Heusler Ru$_{2}$MnSi by RPBE -> volume per atom 13.1 A^3/atom
alpha-SeO$_{2}$ by BEEF-vdW -> volume per atom 17.0 A^3/atom; vs lab value: volume = 14.75 Å³/atom (286 K, diffraction)
UAs$_{2}$ (space group P4/nmm) by PBE -> U spin moment 1.48 Bohr magnetons; vs lab value: ordered moment = 1.61 μB (for U, neutron diffraction)
chalcopyrite AgInSe2 (space group I-42d) by PBE0 -> volume per atom 28.2 A^3/atom; vs lab value: volume = 27.27 Å³/atom (diffraction)
MgO (space group Fm$\bar{3}$m) by vdW-DF2 -> volume per atom 9.8 A^3/atom; vs lab value: volume = 9.34 Å³/atom (diffraction)
D022 NbAl$_{3}$ (space group I4/mmm) by rVV10 -> unit-cell edge length a 3.857 Å, lattice parameter c 8.648 Å; vs lab value: a = 3.841, c = 8.609 Å (D0_22)
Ba₂CuTeO₆ (space group C2/m, No. 12) by r²SCANh -> heat of formation -2.02 eV atom⁻¹
cubic BaZrO$_{3}$ by HSE06 (remark: the highest of several) -> wavenumber of the LO mode at the zone centre 696 cm⁻¹
spinel ZnFe$_{2}$O$_{4}$ (space group Fd$\bar{3}$m) by vdW-DF2 -> heat of formation -1.53 eV atom⁻¹; vs lab value: formation enthalpy = -1171.6 kJ/mol (298 K)
Ba$_{5}$(BO$_{3}$)$_{3}$F (space group Pnma), structure from r2SCAN relaxation by G0W0 from HSE06 -> computed bandgap energy 7.07 eV; vs lab value: optical gap = 5.42 eV (orthorhombic, Sr5(BO3)3F type, single crystal, 80 K, optical absorption)
Fe$_{3}$Si (space group Fm$\bar{3}$m) by PBE+D3 -> bulk modulus 220 GPa
chalcopyrite CuGaS$_{2}$ by r²SCAN+D4 -> highest zone-center phonon frequency with LO-TO splitting 396 cm⁻¹